According to PBEsol, hexagonal MoPt7 in No. 187 (remark: without LO-TO splitting) has a maximum zone-center phonon frequency (no LO-TO splitting) of 190 cm-1.
According to PBEsol, tetragonal manganese aluminum in No. 123 (+1.5% [110] uniaxial strain) has a unit-cell parameter a of 2.752 Å, a unit-cell parameter c of 3.380 Å, a density ρ of 5.317 g/cm^3, an average nearest-neighbor distance of 2.565 Å, a shortest Mn–X distance (X in the first shell) of 2.565 Å and a longest Mn bond length in the first coordination shell of 2.752 Å. In the lab, unstrained MnAl (P4/mmm) shows a = 2.773, c = 3.608 Å (powder, synchrotron X-ray diffraction). In the lab, unstrained MnAl (τ (L1_0), P4/mmm) shows a density of 5.2 g/cm³.